PBEsol gives CoAl (P213) a lowest optical phonon at the zone centre (negative if imaginary) of 141.2 cm⁻¹.

r2SCAN predicts that FeNi3Al4 (P4/mmm) (-2.4% (100) biaxial strain) has a density of states within about 0.2 eV of the Fermi level of 0.556 states/eV per atom, an energy relative to the unstrained cell of 8.789 meV/atom and a mean in-plane stress, positive in tension of -4.810 GPa.

PBEsol predicts that In4AlN4As (Imm2) has a density of states within about 0.2 eV of the Fermi level of 0.091 states/eV per atom, a shear modulus (Hill average) of 43.34 GPa, a Young's modulus (Hill average) of 115.8 GPa, a Poisson's ratio (Hill average) of 0.337, a Vickers hardness (empirical estimate) of 6.544 GPa and a longitudinal speed of sound in a polycrystal of 5.327 km/s.

PBEsol predicts that LiZrNO (Pmmn) has a static dielectric constant of 36.2.

HSE06 gives ordered CoPt4Zn0.5Cd0.5 (I4/mmm) (at a pressure of 15 GPa) a volume of 14.1 Å³/atom.

PET-OMat-S (machine-learned potential) gives L12 Pt3Pd a volume of 15.5 Å³/atom.

r2SCAN predicts that ordered PbS0.8Se0.2 (R-3m) has a calculated band gap of 0.68 eV.

HSE03+SOC gives NaBiZr2O6 (R3) a calculated band gap of 4.09 eV.

HSE06 predicts that BaIn2O4 (Fd-3m) (at a pressure of 4.5 GPa) has a calculated band gap of 3.23 eV. Experimentally, BaIn2O4 (monoclinic, P21/c) at ambient pressure has a band gap of 2.8 eV (powder, diffuse reflectance).

PBEsol gives ZrSb2 (I4/mcm) a density of states within about 0.2 eV of the Fermi level of 0.184 states/eV per atom, a Drude plasma energy (mean over directions) of 1.533 eV, a Drude plasma energy (in the basal plane) of 1.467 eV, a resistivity times mean free path, ρλ (mean over directions) of 93.18 10⁻¹⁶ Ω m² and a resistivity times mean free path, ρλ (in the basal plane) of 103.8 10⁻¹⁶ Ω m².

HSE06 gives Be2SnPbPAs3 (P1) a calculated band gap of 0.58 eV.

r2SCAN predicts that BaIrAs2 (R-3m) has a density of 8.768 g/cm³, a mean distance to the nearest neighbour of 2.726 Å, a lattice constant a of 4.165 Å, a lattice constant c of 18.13 Å and a mean distance from the Ir site to its 6 nearest neighbours of 2.563 Å.

PBEsol predicts that Ga2AlP2As (P3m1) has a static dielectric constant of 12.6.

r2SCAN gives BaCdAl (I4/mmm) (constrained to the BaMgAl lattice) (remark: without LO-TO splitting) a highest zone-center phonon of 227 cm-1.

TPSS gives ordered CsCl0.5Br0.5 (P4/mmm) a volume of 48.2 Å³/atom.

PBEsol predicts that BaCaMgAu2 (I-4m2) has a density of states within about 0.2 eV of the Fermi level of 0.631 states/eV per atom, a shear modulus (Hill average) of 12.32 GPa, a Young's modulus (Hill average) of 33.85 GPa, an elastic constant C11 of 54.98 GPa, an elastic constant C12 of 38.67 GPa and an elastic constant C13 of 36.26 GPa.

SG4 gives Ga2Al3N5 (R3m) a volume of 10.8 Å³/atom.

r2SCAN predicts that BaMoO4 (I41/amd) has a calculated band gap of 4.36 eV. Measurements on BaMoO4 (I41/a) find a band gap of 4.43 eV (Urbach fit of absorption edge).

PBEsol gives GaNbO4 (F-43m) (+1.5% uniaxial strain along [110], other dimensions held) a lowest optical phonon at the zone centre (negative if imaginary) of 65.86 cm⁻¹, a mean electronic relative permittivity of 2.465 and a long-wavelength refractive index (mean over directions) of 1.570.

PET-MAD-S 1.6 (machine-learned potential) predicts that SnCd6S3Te4 (Imm2) has a shear modulus (Hill average) of 13.97 GPa, a Young's modulus (Hill average) of 37.25 GPa, a Poisson's ratio (Hill average) of 0.333, a longitudinal speed of sound in a polycrystal of 2.987 km/s, a transverse speed of sound in a polycrystal of 1.496 km/s and an elastic Debye temperature of 167.4 K.

PET-MAD-S 1.6 (machine-learned potential) gives TlGeP (P3m1) a lowest optical phonon at the zone centre (negative if imaginary) of 31.78 cm⁻¹.

PBEsol gives BaAu5Zn (I-4m2) an elastic constant C11 of 110.4 GPa, an elastic constant C12 of 115.7 GPa, an elastic constant C13 of 76.91 GPa, an elastic constant C33 of 172.3 GPa and an elastic constant C44 of 22.19 GPa.

r2SCAN gives PdGa (P213) a resistivity at 300 K of 14.5 μΩ cm.

r2SCAN predicts that Sn3PtO8 (Immm) has a mean distance from Sn to its 6 nearest neighbours of 2.060 Å.